Computed values

lithium holmium fluoride (P4/nbm)
functional: r2SCAN+rVV10
shear modulus: 27 GPa
Young's modulus: 73 GPa

BiI3-type chromium(III) chloride
functional: r²SCAN
volume: 23.5 Å³/atom
measured: CrCl3 (P3212): volume = 22.60 Å³/atom (diffraction)

olivine-type sodium tetrachlorozincate
functional: r2SCAN+rVV10
net magnetic moment: 0.00 μB/atom

LiYS2 (P2_12_12_1)
functional: r²SCAN
density: 3.23 g/cm³
energy above competing phases: 18 meV/atom
cohesive energy: 5.00 eV/atom